{"formula": "rock salt BaSe", "xc": "GW (G0W0@PBEsol)", "calculated VBM–CBM gap [eV]": 3.22, "expt.": "band gap = 3.58 eV"}
{"formula": "HfTa2NbC4", "sg": "No. 10", "case": "shear strain of +4.5% between the [010] and [001] directions", "xc": "DFT-r2SCAN", "mean nearest-neighbour distance [angstrom]": 2.217}
{"formula": "Ge4P2BrI", "sg": "No. 8", "xc": "RPBE", "remark": "doubtful", "D(E) averaged from about 0.2 eV below to about 0.2 eV above E_F [states/eV per atom]": 0.035}
{"formula": "KBiZr2O6", "sg": "No. 12", "xc": "DFT-PBE", "cell parameter a [angstrom]": 11.89, "b lattice parameter [angstrom]": 5.795, "c [angstrom]": 5.941, "mass per unit volume [g/cm^3]": 4.670, "mean nearest-neighbour distance [angstrom]": 2.110, "conventional-cell β [°]": 113.9}